{"compound": "barium zinc tantalum oxide", "space_group": "No. 71", "method": "r2SCANh", "formation energy [eV per atom]": -3.11}
{"compound": "FePd2Se2", "space_group": "No. 72", "method": "DFT-r2SCAN", "mass per unit volume [g/cc]": 8.49, "E_compound − E_competing phases [meV atom⁻¹]": 90, "cohesive energy per atom [eV per atom]": 3.84, "N(EF) [per eV per atom]": 0.47}
{"compound": "CsInO2", "space_group": "No. 129", "system": "gap: HSE06", "method": "the Bethe-Salpeter equation (on r2SCAN's bands, from HSE06's gap)", "first optically allowed excitonic transition energy (using the HSE06 bandgap) [eV]": 2.00}
{"compound": "sodium lanthanum disulfide", "space_group": "No. 166", "method": "r2SCAN+rVV10", "formation energy [eV per atom]": -2.09}
{"compound": "ErNiSn", "space_group": "No. 189", "method": "DFT-PBE", "V/N [Å3/atom]": 19.8, "measured": "ErNiSn (Pnma): volume 19.88 Å³/atom (diffraction)"}
{"compound": "P3O2I7", "space_group": "No. 6", "method": "optB86b-vdW", "mass per unit volume [g/cc]": 3.79, "E_compound − E_competing phases [meV atom⁻¹]": 131}
{"compound": "BaSrZrTiO6", "space_group": "No. 216", "method": "DFT-HSE06", "formation energy [eV per atom]": -3.32}
{"compound": "NdZrAs", "space_group": "No. 129", "method": "DFT-r2SCAN", "formation energy [eV per atom]": -1.14}